## CrCdSi4O10 (space group P4/ncc), constrained to the MgCrSi4O10 lattice
r2SCAN results
largest spin moment on one atom: 3.139 μB

## Al3Ti2In2Sb7 (space group R3m)
HSE06 results
largest spin moment on one atom: 1.133 μB

## NiGeO3 (space group R-3), R-3 configuration, 25% heteroatomic pairs
Hartree-Fock results
largest spin moment on one atom: 1.898 μB

## CoGaF6 (space group R-3), under uniaxial strain of +0.75% in the [0001] direction
HSE06 results
largest spin moment on one atom: 3.344 μB

## VLuO3 (space group Pnma)
r2SCAN results
largest spin moment on one atom: 1.843 μB
expt.: ordered moment 1.2 μB (single crystal, for V, single-crystal neutron diffraction and spherical neutron polarimetry)

## Ni3As2O8 (space group P-1)
r2SCAN+rVV10 results
largest spin moment on one atom: 1.705 μB

## Mn2GeCl6 (space group C2/m), ↑↓↑↓ spin order
r2SCAN+rVV10 results
largest spin moment on one atom: 4.440 μB
energy relative to the parallel start: -0.232 meV per Mn atom

## NiBaO2 (space group P3_121), all spins aligned parallel
PBEsol+U results
largest spin moment on one atom: 1.692 μB